First-principles data

[DFT (r2SCAN)] indium aluminum phosphide InAl₃P₄ (space group P4̄m2): hole effective mass mh* harmonically averaged over directions = 0.342 m0
[HSE06+D3] carbon dioxide (space group P4₂/mnm), external pressure of 2 GPa: a = 4.090 Å, c-axis length = 4.611 Å, mass density = 1.895 g/cm3, mean nearest-neighbour distance = 1.161 Å, shortest C nearest-neighbour distance = 1.161 Å, largest C–ligand distance in the first coordination shell = 1.161 Å [lab value: CO2 (solid, Pa-3) at ambient pressure: density 1.53 g/cm³ (solid)]
[DFT (r2SCAN)] Mg2Pb2Zn3S7 (space group Cm): volume = 24 Å3/atom
[DFT (r2SCAN)] Mo₃Ti₅C₂N₂ (space group C2), applied [100]–[010] shear of +2.25%: calculated band gap = 0.0 eV
[DFT (r2SCAN)] La4Rh2Cu3Au (space group Cm), -1% biaxial strain in the (001) plane: calculated band gap = 0.0 eV
[DFT (PBEsol)] intermetallic TaMoCo₂ (space group P2₁/m): density of states within about 0.2 eV of the Fermi energy = 1.034 states/eV per atom
[MS2] Ag3NbP2Cl2 (space group Fmm2) (remark: doubtful: it includes the strain energy of another functional's geometry): formation energy = 0.0 eV/atom
[SevenNet-l3i5 (machine-learned potential)] intermetallic Mo₂Ni₇ (space group C2/m): formation energy = 0.0 eV/atom
[DFT (r2SCAN)] Pb7S3Se3Te (space group R3m), -2% biaxial strain in the (0001) plane: strain perpendicular to the (0001) plane = 2.094 %
[DFT (r2SCAN)] intermetallic Ta₇Ni (space group I4/mmm), external pressure of 1.5 GPa: a = 4.551 Å, c-axis length = 13.17 Å, mass density = 16.14 g/cm3, mean nearest-neighbour distance = 2.788 Å, shortest Ni nearest-neighbour distance = 2.781 Å, largest Ni–ligand distance in the first coordination shell = 2.781 Å
[rev-vdW-DF2] vanadium zirconium sulfide V₄ZrS₁₀ (space group P3̄m1): magnetization M = 0.2 μB per atom
[r2SCAN+D3(BJ)] C14H18Au2Cl4N2 (space group C2/m), -0.75% biaxial strain in the (001) plane: hole effective mass mh* harmonically averaged over directions = 1.339 m0, strain energy per atom = 0.118 meV per atom, mean in-plane stress (negative in compression) = -0.231 GPa
[DFT (PBEsol)] intermetallic Zr₂NbMo₃ (space group R3̄m): softest optical mode frequency at q = 0 (negative if unstable) = 158.0 cm-1
[MACE-MPA-0 (machine-learned potential)] rubidium potassium copper antimonide Rb₂KCu₃Sb₂ (space group R3̄m): volume = 31 Å3/atom
[PET-MAD-S 1.6 (machine-learned potential)] nickel monogermanide (space group P2₁3), -1% [111] uniaxial strain: strain energy per atom = 0.432 meV per atom, longitudinal stress in uniaxial tension (+) or compression (−) = -1.028 GPa
[DFT (PBEsol)] intermetallic FePt₅ (space group Cmmm): mass density = 19.61 g/cm3, mean nearest-neighbour distance = 2.694 Å, a = 3.862 Å, unit cell dimension b = 11.62 Å, c-axis length = 3.893 Å, mean bond length between the Pt site and its 12 nearest neighbours = 2.746 Å
[DFT (r2SCAN)] Sc₄SiSe₂S (space group Pmmm): mass density = 4.174 g/cm3, mean nearest-neighbour distance = 2.684 Å
[DFT (r2SCAN)] zirconium orthogermanate (space group R3̄m): calculated band gap = 2.2 eV
[N12] LaB₄C₄ (space group P6̄m2): volume = 13 Å3/atom
[PET-OMAD-S (machine-learned potential)] Ca4Se3 (space group R-3m), +1.5% biaxial strain in the (11-20) plane: volume = 29 Å3/atom
[SevenNet-l3i5 (machine-learned potential)] CsHfSb (space group P4/nmm): softest optical mode frequency at q = 0 (negative if unstable) = 29.90 cm-1
[PBEsol+SOC] ThCr2Si2-type Co₂NpSi₂ (remark: not the ground state): density of states within about 0.2 eV of the Fermi energy = 1.570 states/eV per atom, largest local spin magnetic moment μ_spin = 2.824 Bohr magnetons, largest orbital moment magnitude on any atom = 2.836 Bohr magnetons
[HISS] intermetallic NiTa₃Nb₂Ru₆ (space group P4mm): density of states within about 0.4 eV of the Fermi energy = 0.353 states/eV per atom
[PBEsol+DMFT] Fe3Ni (space group Cmmm): largest paramagnetic-state d-shell local moment at long times = 1.887 Bohr magnetons, largest instantaneous d-electron local moment = 2.392 Bohr magnetons
[PET-OMat-S (machine-learned potential)] hafnium nickel silicide HfNiSi₃ (space group Cmmm): softest optical mode frequency at q = 0 (negative if unstable) = -41.52 cm-1
[r2SCAN+SOC] Fe6GaTl (space group P4/mmm): magnetization M = 1.9 μB per atom
[HSE06+D3] C₆H₁₆O₁₄ (space group P1̄), external pressure of 2 GPa: volume = 7 Å3/atom [lab value: C6H16O14 (P-1) at ambient pressure: volume 7.50 Å³/atom (295 K, diffraction)]
[rVV10] C2H12Ga2N2 (space group P21/c), at 1 GPa (remark: doubtful): hole effective mass mh* harmonically averaged over directions = 1.919 m0
[DFT (PBEsol)] BaLi₂GeO₄ (space group I4̄2m): bulk modulus B0 = 84 GPa
[hybrid DFT (HSE06)] intermetallic Ta₇CrAu₄ (space group I4mm): calculated band gap = 0.0 eV
[DFT-LDA] C6H5BrN2 (space group P-1) (remark: doubtful): hole effective mass mh* harmonically averaged over directions = 4.333 m0
[hybrid DFT (HSE06)] LiAlSe2 (space group I-42d): formation energy = -1.2 eV/atom